Calculated properties

When MoTeS [Pnnm] is calculated with r2SCAN+rVV10, the formation energy is -0.64 eV per atom.
When ordered Li₂Hg₀.₂₅Cd₀.₇₅S₂ [Cmm2] is calculated with HSE06 hybrid DFT, the computed band gap is 2.76 eV.
When Sc₁₅Co₁₆Ni₁₇ [F4̄3m] is calculated with r2SCAN meta-GGA, the formation energy is -0.35 eV per atom.
When the (331) surface of InTaO3 [Fd-3m] (another cut) is calculated with r2SCAN meta-GGA (remark: perhaps lowered by a distortion), the surface energy is 0.98 J/m².
When the (112̄2) surface of Sc₂Ti₃Ge₃ [P6₃/mcm] is calculated with r2SCAN meta-GGA, the work function is 3.63 eV.
We ran r2SCAN meta-GGA on Li₇Co₈AuC₃₂O₃₂ [R3m] and found that its volume is 17.2 Å³ per atom.
We ran r2SCAN meta-GGA on LiMo2O6 [P42/mnm] and found that its volume is 11.0 Å³ per atom.
When TbHoIn₂O₆ [Pmc2₁] is calculated with HSE06 hybrid DFT (remark: 4f levels left out), the computed least direct gap is 4.23 eV and the computed band gap with spin-orbit coupling is 4.23 eV.
We ran r2SCAN meta-GGA on the (112̄0) surface of Ag₃BiS₃ [R3c] and found that its surface energy is 0.35 J/m².
When NaAu5 [P6/mmm] is calculated with r2SCAN meta-GGA, the shear modulus is 32 GPa and the Young's modulus is 87 GPa.
We ran r2SCAN+U on brannerite-type ZnV₂O₆ [C2/m] and found that its bulk modulus is 62 GPa. In experiments on ZnV2O6 (C2/m), the bulk modulus is 129 GPa (monoclinic ambient phase, 300 K, high-pressure synchrotron powder XRD).
When K₂₁BaV₇O₂₉ [R3] is calculated with a learned potential, on a structure that the potential relaxed and DFT didn't, the volume by a learned potential, on a structure that it relaxed and DFT didn't is 19.26 Å³ per atom, the formation energy by a learned potential, on a structure that it relaxed and DFT didn't is -2.259 eV per atom and the energy above rivals by a learned potential, on a structure that it relaxed and DFT didn't is 81 meV per atom.